DFT results

erniggliite (Tl$_2$As$_2$SnS$_6$) (-1.2% biaxial strain in the (0001) plane) was studied in HSE06@PBE, where its calculated bandgap equals 1.80 eV. In experiments on unstrained Tl2As2SnS6 (P-3), the optical gap is 1.68 eV (at an unstated temperature, by diffuse reflectance). HfTiO4 (Pmmn) was studied in HSE06 hybrid DFT, where its calculated bandgap equals 3.78 eV. Experiment gives HfTiO4 (orthorhombic, Pbcn) an optical gap of 3.42 eV (film, annealed, indirect allowed transition, XPS Hf:Ti 0.38:0.62, optical absorption).